Calculated properties

Hg2Zn4Se5Te (P3m1)
functional: SevenNet-l3i5 (machine-learned potential)
atomic volume: 26.8 Å^3/atom

face-centered cubic platinum
functional: revPBE
atomic volume: 15.8 Å^3/atom
observed: volume = 15.08 Å³/atom (diffraction)